Calculated properties

1. Ba3Fe2SnO9 (P-3m1): PBEsol+SOC net spin moment 0.53 μB per atom
2. NdGeSi (Cmcm): LDA+U net spin moment 1.04 μB per atom
3. HfFeGe (P63/mmc): rSCAN net spin moment 0.75 μB per atom
4. W2MoVTe8 (P3m1): MS2 net spin moment 0.08 μB per atom
5. TaCo2Ni (I-4m2), +3% shear strain between [100] and [001]: HISS net spin moment 0.68 μB per atom
6. CrPd5As (P4/mmm): WC (remark: not the ground state) net spin moment 0.48 μB per atom
7. Fe6PdPt3Ni4 (P1): DFT (PBEsol) net spin moment 1.45 μB per atom
8. manganese aluminum (Pm-3m), +0.8% isotropic strain within the (001) plane: DFT-LDA net spin moment 0.88 μB per atom
9. diiron carbide (I4/mcm): r2SCAN meta-GGA net spin moment 1.55 μB per atom [measured: Fe2C (χ, C2/c): saturation moment per atom = 1.17 μB]
10. ZrScFe7 (Cm): v2-sregTM net spin moment 1.61 μB per atom
11. ScMnGe (P-62m): r2SCAN+rVV10 net spin moment 1.18 μB per atom
12. MnCo2Al4 (R-3m): DFT-LDA net spin moment 0.42 μB per atom
13. FrCrS2 (R-3m): PBEsol+SOC net spin moment 0.75 μB per atom
14. FeMn3Pt3 (P1): TASK net spin moment 0.00 μB per atom
15. Ba3CoNb2O9 (P-3m1), +2.25% shear strain between [0001] and [11-20]: GAM net spin moment 0.20 μB per atom [measured: unstrained Ba3CoNb2O9 (P-3m1): saturation moment per atom = 0.1 μB (powder, in a saturating field, 0.5 K, SQUID magnetometry)]
16. Li2BaCrO4 (I-42m), spins up-down-up-down: DFT-LDA net spin moment 0.00 μB per atom